{"formula": "LuC8", "sg": "P6/mmm", "xc": "r²SCAN", "shear modulus [GPa]": 118, "Young's modulus [GPa]": 296}
{"formula": "Be2MgN2", "sg": "P-3m1", "xc": "r2SCAN+rVV10", "shear modulus [GPa]": 184, "Young's modulus [GPa]": 423}
{"formula": "D1a Ni4W", "xc": "PBE", "shear modulus [GPa]": 98, "Young's modulus [GPa]": 258, "measured": "Ni4W (alloy, Fm-3m): Young's modulus 253 GPa (film, nanoindentation)"}
{"formula": "RbOH·H2O", "sg": "Cmc21", "xc": "r²SCAN", "shear modulus [GPa]": 11, "Young's modulus [GPa]": 29}
{"formula": "Rh2As", "sg": "Fm-3m", "xc": "r²SCAN", "shear modulus [GPa]": 80, "Young's modulus [GPa]": 212}
{"formula": "V6Ta2Ti", "sg": "I41/amd", "xc": "PBE", "shear modulus [GPa]": 25, "Young's modulus [GPa]": 72}
{"formula": "Th2AcH6", "sg": "I4/mmm", "xc": "r2SCAN+rVV10", "shear modulus [GPa]": 32, "Young's modulus [GPa]": 85}
{"formula": "La2AsTe", "sg": "P63/mmc", "xc": "r²SCAN", "shear modulus [GPa]": 34, "Young's modulus [GPa]": 87}
{"formula": "Ru4ReTa5", "sg": "R-3m", "xc": "PBE", "shear modulus [GPa]": 57.3, "Young's modulus [GPa]": 160}
{"formula": "Al5MoB3C", "sg": "P3m1", "xc": "r²SCAN", "shear modulus [GPa]": 93, "Young's modulus [GPa]": 227}
{"formula": "PdNi2Mn3As3", "sg": "Imm2", "xc": "r²SCAN", "shear modulus [GPa]": 34, "Young's modulus [GPa]": 93}
{"formula": "Be2Co2Gd", "sg": "I4/mmm", "xc": "r²SCAN", "shear modulus [GPa]": 40, "Young's modulus [GPa]": 107}